Calculated properties

Compound; Space group; Functional; Average volume per atom [Å³ per atom]; experiment
K3Ce3HgSe8; No. 12; r2SCAN+rVV10; 31.3; -
Zr4InN; No. 10; r2SCAN; 19.6; -
SmRh6Ge4; No. 187; r2SCAN; 15.5; -
Y4RhAg3; No. 123; r2SCAN; 22.8; -
cubic CsPbCl3; Pm-3m; r2SCAN+rVV10; 35.6; volume = 35.22 Å³/atom (diffraction)
MnPt5Au2; No. 139; r2SCAN; 15.7; -
Sr3InGaSn2; Imm2; r2SCAN; 32.6; -
Hf4RhGa3; Pmm2; r2SCAN; 18.4; -
WNi14Ga; No. 123; r2SCAN; 10.9; -
TaRu2Zn; No. 123; r2SCAN; 14.5; -
BaIn3Sn; Cmcm; r2SCAN; 31.2; -
tetradymite (Bi14Te13S8); No. 148; r2SCAN+rVV10; 31.8; -